Within r2SCAN, cubic Cs₇NaSi₈ (Pa-3, #205) is found to have a formation enthalpy of -0.17 eV atom⁻¹.
Within r2SCAN, hexagonal BaAgSi (P6₃/mmc, #194) is found to have a magnetic moment per atom of 0.00 μB per atom.
Within r2SCAN, tetragonal Fe₇Rh (P4/mmm, #123) is found to have a formation enthalpy of -0.08 eV atom⁻¹.
Sr6N3H2Br (P-3m1) was studied in r²SCANh, where its magnetic moment per atom equals 0.00 μB per atom.
Within PBE, orthorhombic CsAuHg (Imm2, #44) is found to have a formation enthalpy of -0.23 eV atom⁻¹.
tetragonal LiYBr₂Cl₂ (I-4, #82) was studied in r²SCANh, where its cell volume per atom equals 24.9 Å3/atom.
Within HSE06, tetragonal NaZnP (P4/nmm, #129) is found to have a computed direct gap Eg^dir of 1.79 eV.
La2ZnVO6 (P21/c) was studied in r²SCAN+U, where its cell volume per atom equals 12.2 Å3/atom.
monoclinic SrSnSiO₅ (C2/c, #15) was studied in HSE06, where its computed direct gap Eg^dir equals 5.27 eV.
orthorhombic Na₃Li₂AlSi₂O₈ (Cmce, #64) was studied in r2SCAN, where its computed band-gap energy equals 4.91 eV.
ScTiGe (Pnma) was studied in PBEsol (remark: the magnetic order is undecided), where its maximum on-site magnetic moment equals 0.53 μ_B, its μ_0M_s equals 0.20 T, its spin polarization ratio at the Fermi energy (absolute value) equals 11 % and its energy of the lowest non-ferromagnetic order relative to the ferromagnetic state equals 0.0 meV per magnetic atom.
orthorhombic ThCoGa₄ (Cmcm, #63) was studied in r2SCAN, where its rigidity modulus equals 56.5 GPa and its Young modulus equals 145 GPa.
monoclinic AlN₄Cl₃ (C2/c, #15) was studied in r²SCAN+D4, where its magnetic moment per atom equals 0.00 μB per atom.
NbFe2Al7 (Amm2) was studied in PBEsol, where its formation enthalpy equals -0.27 eV atom⁻¹.
Within r2SCAN, tetragonal CaAu₂Sn₂ (P4/nmm, #129) is found to have a magnetic moment per atom of 0.00 μB per atom.
cubic Ba₂CdPb (Fm-3m, #225) was studied in r2SCAN, where its mass per unit volume equals 6.37 g/cm^3, its energy relative to the most stable decomposition products equals 6 meV per atom, its cohesive energy equals 2.60 eV atom⁻¹ and its density of states at the Fermi energy equals 0.11 per eV per atom.
orthorhombic Mg₃PoSe₂ (Cmc2₁, #36) was studied in r²SCAN+rVV10, where its formation enthalpy equals -1.20 eV atom⁻¹.
monoclinic RbBeAs (P2₁/m, #11) was studied in r²SCAN+rVV10, where its computed direct gap Eg^dir equals 1.65 eV.
Experiment gives MnO (rhombohedrally distorted rocksalt, antiferromagnetic, Fm-3m) an ordered moment of 4.55 μB (for Mn, 7.7 K, neutron powder diffraction). trigonal manganese monoxide (P3, #143) was studied in r²SCAN+U, where its maximum on-site magnetic moment equals 4.06 μ_B, its μ_0M_s equals 0.00 T and its energy of the lowest non-ferromagnetic order relative to the ferromagnetic state equals -152 meV per magnetic atom.
hexagonal MnFeScTe₃ (P-6c2, #188) was studied in r2SCAN, where its magnetic moment per atom equals 0.00 μB per atom.
NiAlO2 (R-3m) was studied in r²SCAN+U, where its rigidity modulus equals 93.1 GPa and its Young modulus equals 239 GPa.
Within PBEsol, at 300 K with vibrations, hexagonal LaPtCu (P6₃/mmc, #194) is found to have a V(300 K) from PBEsol including phonons of 20.95 Å3/atom.
Within PBE, Ta3V2B3 (P63/mcm) is found to have a formation enthalpy of -0.52 eV atom⁻¹.
Within r2SCAN, orthorhombic YOs₂Ga₃ (Cmmm, #65) is found to have a cell volume per atom of 17.0 Å3/atom.
Within r2SCAN, MgMn5As4 (P-4m2) (remark: the magnetic order is undecided) is found to have a maximum on-site magnetic moment of 4.25 μ_B, a μ_0M_s of 0.27 T and an energy of the lowest non-ferromagnetic order relative to the ferromagnetic state of -411 meV per magnetic atom.
HfTaIr4B4 (P1) was studied in r2SCAN, where its computed band-gap energy equals 0.00 eV.
Within a learned potential, on a structure that the potential relaxed and DFT didn't, rhombohedral TaV₂C₂ (R3m, #160) is found to have an equilibrium volume V0 from ML force field relaxation only (no DFT relaxation) of 10.97 Å3/atom, a formation energy from a machine-learning potential on its own relaxed structure without DFT relaxation of -0.545 eV atom⁻¹ and a MLP-predicted formation energy with respect to competing phases for a structure relaxed by the MLP only, without DFT of 68 meV per atom.
Within r²SCAN+rVV10, rhombohedral Zr₂TiP₂Br₂ (R-3m, #166) is found to have a computed band-gap energy of 0.00 eV.
Within r2SCAN, cubic ZnW₂O₄ (Fd-3m, #227) is found to have a magnetic moment per atom of 0.00 μB per atom.
orthorhombic ThB (Cmcm, #63) was studied in r2SCAN, where its formation enthalpy equals -0.33 eV atom⁻¹.
Experiment gives As2Te3 (C2/m) a formation enthalpy of -9 kcal/mol (298 K). Within r²SCAN+D4, β-As2Te3 (R-3m) is found to have a formation enthalpy of 0.01 eV atom⁻¹.
monoclinic K₄Cr₃O₆Cl₇ (C2/m, #12) was studied in r2SCAN, where its computed direct gap Eg^dir equals 1.39 eV.